YInGa2Al2N6 (#1) / DFT (PBEsol) / hole effective mass mh* harmonically averaged over directions 1.299 m_e / VRH shear modulus G 76.87 GPa / Hill Young's modulus EH 200.3 GPa / highest Γ-point phonon frequency of the simulation cell 723.7 cm^-1 / mixing energy relative to YGaAlN3 and InGaAlN3 in the P21 structure 3.824 meV/atom / Poisson's ratio from the Hill-averaged bulk and shear moduli 0.303
CsBe2BO3F2 (#155), neutral cesium self-interstitial, 36-atom cell / DFT (PBEsol) / maximum displacement of a host atom from its unrelaxed position 0.609 Å
α-quartz germanium oxide / DFT (PBEsol) / cell volume per atom 13.6 Å3/atom [experimental value: volume = 13.53 Å³/atom (diffraction)]
SiO2, (001) film, about 9 Å thick, with Se for the outermost O / DFT (PBE) / electron affinity (EA) 4.05 eV
MgSnCTe (R3m) / DFT (PBE) / ΔHf 0.29 eV/atom
GaAlInP3 (#156) / DFT (PBEsol) / calculated band gap 1.06 eV
SrAgAs (#194), neutral vacant silver site, 24-atom cell / DFT (r2SCAN) / average outward displacement of the defect's nearest neighbors -0.029 Å / maximum displacement of a host atom from its unrelaxed position 0.093 Å
Y2In2AlN5 (#44) / SevenNet-l3i5 (machine-learned potential) / highest Γ-point phonon frequency of the simulation cell 623.1 cm^-1